First-principles data

We ran DFT-PBEsol on Rb2TaCl3F (Immm, No. 71) (remark: without LO-TO splitting) and found that its ω_max(Γ) is 391 1/cm.
We ran DFT-r2SCAN on FeAl (Pm-3m, No. 221) and found that its N(E) within ~0.2 eV of EF is 1.060 states/eV per atom, its average Fermi velocity is 3.056 10⁵ m/s, its degree of spin polarisation around EF is -82.54 % and its maximum spin magnetic moment on a single atom is 0.893 μB. Measurements on it find an ordered moment of 0 μB (for Fe).